DFT results

MACE-MPA-0 (machine-learned potential) predicts that tetragonal PbVO3 (remark: without LO-TO splitting) has a highest Γ-point phonon frequency of 888 cm^-1. Experiment gives it a highest zone-centre phonon of 874 cm⁻¹ (single crystal, polarized Raman at room temperature). revPBE gives Ta2NbC3 (space group P-6) (remark: without LO-TO splitting) a highest Γ-point phonon frequency of 772 cm^-1. GGA-PBEsol gives CsLiO (space group Cmcm, no. 63) (remark: without LO-TO splitting) a highest Γ-point phonon frequency of 815 cm^-1. GGA-PBEsol predicts that ZnO (space group F-43m) (-1.5% uniaxial strain along [111]) (remark: without LO-TO splitting) has a highest Γ-point phonon frequency of 390 cm^-1. In experiments on unstrained ZnO (P63mc), the highest zone-centre phonon is 551.7 cm⁻¹ (single crystal, 10 K, inelastic neutron scattering). GGA-PBEsol gives MgB2 (space group P6/mmm, no. 191) (same cell size and shape as AlB2) (remark: without LO-TO splitting) a highest Γ-point phonon frequency of 749 cm^-1. DFT-LDA gives CoSe (space group P63/mmc, no. 194) (-3.6% uniaxial deformation along [0001]) (remark: without LO-TO splitting) a highest Γ-point phonon frequency of 298 cm^-1. r2SCAN meta-GGA gives WC-type MoN (space group P-6m2, no. 187) (remark: without LO-TO splitting) a highest Γ-point phonon frequency of 502 cm^-1. DFT-LDA gives SrHF (space group F-43m, no. 216) (remark: without LO-TO splitting) a highest Γ-point phonon frequency of 871 cm^-1. revPBE gives wurtzite CuCl (space group P63mc, no. 186) (ε = +1.6% along [1-100], all other strain components zero) (remark: without LO-TO splitting) a highest Γ-point phonon frequency of 216 cm^-1. Experimentally, unstrained CuCl (F-43m) has a highest zone-centre phonon of 166 cm⁻¹ (4.2 K, inelastic neutron scattering). r2SCAN+rVV10 predicts that PtS2 (space group P-3m1, no. 164) ((0001) plane strained biaxially by -1%) (remark: doubtful: it relaxed to a cell whose proportions differ from the given one's by over 8%; without LO-TO splitting) has a highest Γ-point phonon frequency of 348 cm^-1. In the lab, PtS2 (P-3m1) shows a highest zone-centre phonon of 343 cm⁻¹ (film, Raman). Stillinger-Weber (force field) predicts that Cd2HgTe3 (space group I-4m2, no. 119) ((001) biaxial strain, ε∥ = -2.4%, ε⊥ = 0) (remark: without LO-TO splitting) has a highest Γ-point phonon frequency of 208 cm^-1. GGA-PBEsol predicts that ZrO2 (space group Pbcn, no. 60) (remark: without LO-TO splitting) has a highest Γ-point phonon frequency of 757 cm^-1. In experiments on ZrO2 (monoclinic, P21/c), the highest zone-centre phonon is 753 cm⁻¹ (powder, Raman spectroscopy). DFT-LDA predicts that alpha-Ti (space group P63/mmc, no. 194) ((0001) biaxial strain, ε∥ = +2.4%, ε⊥ = 0) (remark: without LO-TO splitting) has a highest Γ-point phonon frequency of 199 cm^-1. PET-OMat-S (machine-learned potential) gives δ-HfN ((001) plane strained biaxially by -2.4%) (remark: without LO-TO splitting) a highest Γ-point phonon frequency of 542 cm^-1. MACE-MPA-0 (machine-learned potential) gives CuGaC2O6 (space group R-3, no. 148) (remark: without LO-TO splitting) a highest Γ-point phonon frequency of 1330 cm^-1. GFN1-xTB (tight binding) gives Ga3Al2NAs4 (space group R3m, no. 160) (remark: without LO-TO splitting) a highest Γ-point phonon frequency of 430 cm^-1. MACE-MPA-0 (machine-learned potential) gives TiCrCN (space group P4/mmm, no. 123) (remark: not the ground state; without LO-TO splitting) a highest Γ-point phonon frequency of 395 cm^-1. PBE+rVV10L predicts that Cs2PdC2 (space group P-3m1, no. 164) (at 2 GPa) (remark: without LO-TO splitting) has a highest Γ-point phonon frequency of 1845 cm^-1. Measurements on Cs2PdC2 (P-3m1) at ambient pressure find a highest zone-centre phonon of 1841 cm⁻¹ (powder, Raman). PET-OMat-S (machine-learned potential) predicts that AuAgAl4 (space group Cccm, no. 66) (remark: without LO-TO splitting) has a highest Γ-point phonon frequency of 272 cm^-1. GFN1-xTB (tight binding) gives TiMoS2Se2 (space group P-6m2, no. 187) (remark: without LO-TO splitting) a highest Γ-point phonon frequency of 344 cm^-1. GGA-PBEsol gives WMo2 (space group P-3m1, no. 164) (ε = +3% along [0001], all other strain components zero) (remark: without LO-TO splitting) a highest Γ-point phonon frequency of 232 cm^-1. GGA-PBEsol gives rutile IrO2 (remark: without LO-TO splitting) a highest Γ-point phonon frequency of 750 cm^-1. Measurements on it find a highest zone-centre phonon of 752 cm⁻¹ (rutile, A1g, highest of Raman-active modes only, Raman scattering). PET-MAD-S 1.6 (machine-learned potential) predicts that NiSi2 (space group Fm-3m) (remark: without LO-TO splitting) has a highest Γ-point phonon frequency of 329 cm^-1. DFT-LDA gives Y3TlZnP4 (space group P-43m, no. 215) (remark: without LO-TO splitting) a highest Γ-point phonon frequency of 315 cm^-1.